DFT results

LiCu₅P₂ in No. 71 was studied in DFT (r2SCAN), where its electron-phonon resistivity at 300 K equals 15.0 uOhm cm.

La2LuSn in P4/mmm was studied in DFT (r2SCAN), where its electron-phonon resistivity at 300 K equals 79.7 uOhm cm.

Within DFT-PBEsol, LiPd₄InSi in No. 123 is found to have an electron-phonon resistivity at 300 K of 6.8 uOhm cm.

Within DFT (r2SCAN), niobium(II) oxide in No. 221 is found to have an electron-phonon resistivity at 300 K of 18.5 uOhm cm. In experiments on it, the resistivity is 21 μΩ cm (295 K).

YGeH in Cmcm was studied in DFT (r2SCAN), where its electron-phonon resistivity at 300 K equals 29.0 uOhm cm.

NbZn2Ga in P4/mmm was studied in DFT-PBEsol, where its electron-phonon resistivity at 300 K equals 6.9 uOhm cm.

CaRhN in No. 131 was studied in DFT-PBEsol, where its electron-phonon resistivity at 300 K equals 14.0 uOhm cm.

YAuSn in No. 186 was studied in DFT-PBEsol, where its electron-phonon resistivity at 300 K equals 43.3 uOhm cm.

Within DFT (r2SCAN), TaSiTe in P4/nmm is found to have an electron-phonon resistivity at 300 K of 31.1 uOhm cm.

Ni₂AlSi in No. 225 was studied in DFT-PBEsol, where its electron-phonon resistivity at 300 K equals 10.6 uOhm cm.

KCo₂As₂ in No. 139 was studied in DFT-PBEsol, where its electron-phonon resistivity at 300 K equals 23.6 uOhm cm.

Zr6TcSb2 in P-62m was studied in DFT-PBEsol, where its electron-phonon resistivity at 300 K equals 151.5 uOhm cm.

RaCaRh₂H₆ in No. 225 was studied in DFT (r2SCAN), where its electron-phonon resistivity at 300 K equals 20.0 uOhm cm.

LuCu₂Si₂ in No. 139 was studied in DFT-PBEsol, where its electron-phonon resistivity at 300 K equals 9.5 uOhm cm.

YCuSi in P63/mmc was studied in DFT (r2SCAN), where its electron-phonon resistivity at 300 K equals 45.7 uOhm cm.

Within DFT-PBEsol, YMgHg2 in Fm-3m is found to have an electron-phonon resistivity at 300 K of 10.5 uOhm cm.

Within DFT-PBEsol, FeSi-type RhSn is found to have an electron-phonon resistivity at 300 K of 47.8 uOhm cm.

gamma-titanium monoaluminide was studied in DFT (r2SCAN), where its electron-phonon resistivity at 300 K equals 16.9 uOhm cm. Measurements on TiAl (phase not stated) find a resistivity of 48.5 μΩ cm (fused sample).

Within DFT-PBEsol, D022 HfAl3 in I4/mmm is found to have an electron-phonon resistivity at 300 K of 9.9 uOhm cm.

SrZnSi in P63/mmc was studied in DFT-PBEsol, where its electron-phonon resistivity at 300 K equals 57.0 uOhm cm.

Y₂PI₂ in No. 164 was studied in DFT (r2SCAN), where its electron-phonon resistivity at 300 K equals 36.8 uOhm cm.

Ti4N5 in I4/m was studied in DFT (r2SCAN), where its electron-phonon resistivity at 300 K equals 78.5 uOhm cm.

CsPt4P2 in Cmmm was studied in DFT-PBEsol, where its electron-phonon resistivity at 300 K equals 38.6 uOhm cm.

BaPdBi in No. 194 was studied in DFT-PBEsol, where its electron-phonon resistivity at 300 K equals 73.0 uOhm cm.

PaAs2 in P4/nmm was studied in DFT (r2SCAN), where its electron-phonon resistivity at 300 K equals 32.1 uOhm cm.

Within DFT-PBEsol, Th₂Sb₃Se in No. 99 is found to have an electron-phonon resistivity at 300 K of 16.5 uOhm cm.

Within DFT-PBEsol, SrMg₄Zn in No. 63 is found to have an electron-phonon resistivity at 300 K of 11.5 uOhm cm.

Y₂Ni₂Ga in No. 71 was studied in DFT (r2SCAN), where its electron-phonon resistivity at 300 K equals 30.7 uOhm cm.

YNiAl4Ge2 in R-3m was studied in DFT-PBEsol, where its electron-phonon resistivity at 300 K equals 15.5 uOhm cm.

Within DFT (r2SCAN), lanthanum polonide in No. 225 is found to have an electron-phonon resistivity at 300 K of 42.2 uOhm cm.

Within DFT (r2SCAN), Hf2Si in I4/mcm is found to have an electron-phonon resistivity at 300 K of 22.9 uOhm cm.

CsCl-type LuPd in No. 221 was studied in DFT-PBEsol, where its electron-phonon resistivity at 300 K equals 8.1 uOhm cm.